When unstrained PtTe2 (P-3m1) is measured, the volume is 24.43 Å³/atom (diffraction).
Q: What does PBE+D3(BJ) give for 1T-platinum ditelluride ((101̄0) in-plane biaxial strain of +2%)?
A: The volume per atom is 25 Å^3/atom.

Task: estimate the rSCAN result for TiPt₆Si₂ in No. 174 ((0001) biaxial strain, ε∥ = -3%, ε⊥ = 0).
Answer: DOS near EF (about ±0.2 eV) 0.199 states/eV per atom, total energy per atom referenced to zero strain 47.05 meV/atom and average in-plane stress (tensile positive) -18.02 GPa